DFT results

Mg2Ir2Ga3 (C2/m)
functional: PET-OMat-S (machine-learned potential)
remark: without LO-TO splitting
highest phonon wavenumber at q = 0 (without LO–TO splitting): 273 cm-1

B2 CuZn
functional: DFT (PBEsol)
remark: without LO-TO splitting
highest phonon wavenumber at q = 0 (without LO–TO splitting): 210 cm-1

Fe2Pt6CuAg (Cm)
functional: EAM (force field)
remark: without LO-TO splitting
highest phonon wavenumber at q = 0 (without LO–TO splitting): 232 cm-1

CaMn2N3 (Cmcm)
functional: PET-OMat-S (machine-learned potential)
remark: without LO-TO splitting
highest phonon wavenumber at q = 0 (without LO–TO splitting): 769 cm-1

SrPb3Po4 (Pm-3m)
functional: vdW-DF-C09
remark: without LO-TO splitting
highest phonon wavenumber at q = 0 (without LO–TO splitting): 130 cm-1

TaNb2MoCo8 (P3m1)
functional: DFT (PBEsol)
remark: without LO-TO splitting
highest phonon wavenumber at q = 0 (without LO–TO splitting): 382 cm-1

LaIn2O4 (Cmcm)
functional: SevenNet-0 (machine-learned potential)
remark: without LO-TO splitting
highest phonon wavenumber at q = 0 (without LO–TO splitting): 397 cm-1

NbV5 (Cmmm)
functional: MACE-MPA-0 (machine-learned potential)
remark: without LO-TO splitting
highest phonon wavenumber at q = 0 (without LO–TO splitting): 265 cm-1

Ni6CuAgIn4 (I4/mmm)
functional: DFT (PBEsol)
remark: without LO-TO splitting
highest phonon wavenumber at q = 0 (without LO–TO splitting): 236 cm-1

TiSn3S6Se2 (R-3m)
functional: PET-OMAD-S (machine-learned potential)
remark: without LO-TO splitting
highest phonon wavenumber at q = 0 (without LO–TO splitting): 323 cm-1

Cu4Zn3 (I4/mmm)
functional: DFT (PBEsol)
remark: without LO-TO splitting
highest phonon wavenumber at q = 0 (without LO–TO splitting): 220 cm-1

NiMo5 (Cmmm)
functional: DFT (PBEsol)
remark: without LO-TO splitting
highest phonon wavenumber at q = 0 (without LO–TO splitting): 234 cm-1

HfW3C2N2 (R-3m)
functional: PET-OMat-S (machine-learned potential)
remark: without LO-TO splitting
highest phonon wavenumber at q = 0 (without LO–TO splitting): 624 cm-1

SrPb2SnTe3S (Pm)
functional: PET-MAD-S 1.6 (machine-learned potential)
remark: without LO-TO splitting
highest phonon wavenumber at q = 0 (without LO–TO splitting): 177 cm-1

Nb2Mo5 (I4/mmm)
functional: SevenNet-l3i5 (machine-learned potential)
remark: without LO-TO splitting
highest phonon wavenumber at q = 0 (without LO–TO splitting): 198 cm-1

36H-carborundum (P3m1)
functional: DFT (PBEsol)
remark: without LO-TO splitting
highest phonon wavenumber at q = 0 (without LO–TO splitting): 949 cm-1
observed: SiC (3C (zinc blende), F-43m): highest zone-centre phonon = 797.5 cm⁻¹ (292 K, FTIR reflectance)

Ti2IrGe2 (P4/mbm)
functional: MACE-MPA-0 (machine-learned potential)
remark: without LO-TO splitting
highest phonon wavenumber at q = 0 (without LO–TO splitting): 267 cm-1

C24H20O4 (P21/c)
functional: r2SCAN+D3(BJ)
remark: without LO-TO splitting
highest phonon wavenumber at q = 0 (without LO–TO splitting): 3263 cm-1

HgGeTeO6 (P312)
functional: DFT (PBEsol)
remark: without LO-TO splitting
highest phonon wavenumber at q = 0 (without LO–TO splitting): 677 cm-1

Ti2WCr2Mo (C2/m)
functional: MACE-MPA-0 (machine-learned potential)
remark: without LO-TO splitting
highest phonon wavenumber at q = 0 (without LO–TO splitting): 266 cm-1

PbZnTe2 (R3m), -2% biaxial strain in the (0001) plane
functional: HSE06+D3
remark: without LO-TO splitting
highest phonon wavenumber at q = 0 (without LO–TO splitting): 220 cm-1

FeNi6Cu (P4/mmm)
functional: PET-OMat-S (machine-learned potential)
remark: without LO-TO splitting
highest phonon wavenumber at q = 0 (without LO–TO splitting): 287 cm-1

Ta3RhCo4Ir4 (P2/m)
functional: PET-OMat-S (machine-learned potential)
remark: without LO-TO splitting
highest phonon wavenumber at q = 0 (without LO–TO splitting): 239 cm-1

NbPt2Al3 (P4/mmm)
functional: DFT (PBEsol)
remark: without LO-TO splitting
highest phonon wavenumber at q = 0 (without LO–TO splitting): 347 cm-1

WFe2Zn (P4/mmm)
functional: DFT (PBEsol)
remark: without LO-TO splitting
highest phonon wavenumber at q = 0 (without LO–TO splitting): 268 cm-1

C16H4I4N4 (P-1)
functional: PET-OMAD-S+D3(BJ) (machine-learned potential)
remark: without LO-TO splitting
highest phonon wavenumber at q = 0 (without LO–TO splitting): 3076 cm-1

K5CoSeO2 (P4/mmm)
functional: MACE-MPA-0 (machine-learned potential)
remark: without LO-TO splitting
highest phonon wavenumber at q = 0 (without LO–TO splitting): 658 cm-1

TaMoAsSb (Imm2)
functional: PET-OMAD-S (machine-learned potential)
remark: without LO-TO splitting
highest phonon wavenumber at q = 0 (without LO–TO splitting): 255 cm-1

willemite-II trisilicon tetranitride (I-43d), +1.5% biaxial strain in the (001) plane, other dimensions held
functional: DFT (PBEsol)
remark: without LO-TO splitting
highest phonon wavenumber at q = 0 (without LO–TO splitting): 887 cm-1
observed: unstrained Si3N4 (beta, P63/m): highest zone-centre phonon = 1045 cm⁻¹ (ceramic, 300 K, micro-Raman)

SnGe2Si3N8 (Pm)
functional: MACE-MPA-0 (machine-learned potential)
remark: without LO-TO splitting
highest phonon wavenumber at q = 0 (without LO–TO splitting): 929 cm-1

C5H10CdN4O4S2 (P212121)
functional: r2SCAN+D3(BJ)
remark: without LO-TO splitting
highest phonon wavenumber at q = 0 (without LO–TO splitting): 3575 cm-1

Au5Cu3 (I4mm)
functional: EAM (force field)
remark: without LO-TO splitting
highest phonon wavenumber at q = 0 (without LO–TO splitting): 189 cm-1